DFT results

cesium rubidium calcium hydride CsRbCaH₄ (space group I4mm, tetragonal); DFT-PBEsol; theoretical electronic band gap 2.89 eV
ZrAg5 (space group Cmmm), on the lattice of ZrPd5; hybrid DFT (HSE06); theoretical electronic band gap 0.00 eV
tungsten molybdenum selenide WMoSe₄ (space group Cm, monoclinic), at 2 gigapascals; HSE06+D3; theoretical electronic band gap 1.32 eV; vs experimental value: Mo0.5W0.5Se2 (monolayer, P63/mmc): optical gap = 1.57 eV (monolayer, 300 K, photoluminescence)
Ru-Pt compound RuPt₂ (space group I4/mmm, tetragonal); LDA+SOC; theoretical electronic band gap 0.00 eV
rubidium magnesium gold sulfide RbMgAuS₂ (space group Cmme, orthorhombic); hybrid DFT (HSE06); theoretical electronic band gap 3.18 eV
Ca2 O7 S1 Y4 (space group R3m, rhombohedral); hybrid DFT (HSE06); theoretical electronic band gap 4.80 eV
V-Mo compound V₂Mo (space group Fmmm, orthorhombic); DFT (r2SCAN); theoretical electronic band gap 0.00 eV
strontium hafnium nickel arsenide SrHfNiAs₂ (space group I4̄m2, tetragonal); r²SCAN+rVV10 (remark: doubtful: the gap is so narrow that the bands may be crossed or inverted); theoretical electronic band gap 0.08 eV
Ba2SeTe (space group R-3m); vdW-DF3-opt1; theoretical electronic band gap 1.52 eV
yttrium scandium gallium nitride Y₃Sc₂GaN₆ (space group P3m1, trigonal), in the Y₃Sc₂InN₆ lattice; hybrid DFT (HSE06); theoretical electronic band gap 1.33 eV
Li-La-Pt-Sn compound LiLaPtSn (space group F4̄3m, cubic), in the LiScPtSn lattice; DFT (r2SCAN); theoretical electronic band gap 1.02 eV
indium oxide (space group Pbcn, orthorhombic), ε_[010] = +1.5%, uniaxial; DFT-PBEsol; theoretical electronic band gap 0.85 eV; vs experimental value: unstrained In2O3 (Ia-3): band gap = 2.7 eV